First-principles data

Formula & Symmetry & System & Functional & Remark & Result & experiment \\
\hline
TiHfSi₄ & Amm2 & - & AM05 & - & computed E_g 0.00 eV & - \\
CsCl-type FeCo & - & at p = 3 GPa & SevenNet-0 (machine-learned potential) & without LO-TO splitting & highest Γ-point phonon frequency 252 cm⁻¹ & - \\
Nb₄S₇Se & Cm & - & GGA-PBE & doubtful & DOS near E_F (about ±0.4 eV) 0.671 states/eV per atom & - \\
fcc Ni & - & - & GGA-PBE & - & atomic volume 10.9 Å3/atom & volume = 10.94 Å³/atom (293 K, diffraction) \\
Rh₂Co & Fm3̄m & - & optB88-vdW & - & DOS near E_F (about ±0.2 eV) 1.920 states/eV per atom; average Fermi velocity 2.069 10⁵ m/s; degree of spin polarisation around E_F -1.97 %; largest atomic spin magnetic moment 1.746 μ_B & - \\
SbMnSe3 & C2/m & - & HSE & - & magnetic moment 0.00 μ_B/atom & - \\
InAuCl₄ & C2/m & - & HSE06@PBE & - & computed E_g 1.98 eV & - \\
Mo₅Ta & P2/m & -1.5% uniaxial deformation along [010] & SevenNet-l3i5 (machine-learned potential) & - & atomic volume 16.2 Å3/atom & - \\
SnSi₄C₅ & P3m1 & - & GGA-PBE & - & electron effective mass m* 0.42 mₑ & - \\
alpha-SnO & P4/nmm & - & GGA-PBE & doubtful: it includes the strain energy of another functional's geometry & formation enthalpy -1.23 eV atom⁻¹ & formation enthalpy = -286 kJ/mol (tetragonal) \\
MgHg₄SeTe₄ & I4̄ & +1.5% uniaxial deformation along [110] & GGA-PBE & - & cell length c 6.488 Å; ρ_calc 6.693 g/cm3; mean nearest-neighbour (NN) spacing 2.779 Å; shortest bond length from Mg to its first coordination sphere 2.816 Å; distance from Mg to its farthest first-shell neighbor 2.821 Å; average strain perpendicular to the loading direction -0.555 % & - \\
CoCu & Cm & - & MEAM (force field) & - & atomic volume 11.6 Å3/atom & - \\
w-BN & P63mc & -2.4% uniaxial strain along [11-20], other dimensions held & GGA-PBE & - & low-frequency dielectric constant 6.8 & unstrained BN (cubic): static permittivity = 7.1 (polycrystal, 298 K, hot-pressed compact of crystallites, infrared reflectivity oscillator analysis) \\
TiSi & Cmmm & +1.5% biaxial strain in the (010) plane & GGA-PBEsol & - & unit cell dimension a 3.689 Å; lattice parameter b 4.020 Å; cell length c 3.846 Å; ρ_calc 4.423 g/cm3; mean nearest-neighbour (NN) spacing 2.665 Å; shortest bond length from Ti to its first coordination sphere 2.665 Å & unstrained TiSi (Pnma): density = 4.21 g/cm³ (X-ray) \\
Zr₂GeSiO₈ & I4̄ & -2.4% uniaxial deformation along [001] & MACE-MPA-0 (machine-learned potential) & - & E_strain 4.346 meV/atom; longitudinal stress in uniaxial tension (+) or compression (−) -5.551 GPa & - \\
Nb₄CN₃ & Cmmm & - & GGA-PBEsol & - & formation enthalpy -1.08 eV atom⁻¹ & - \\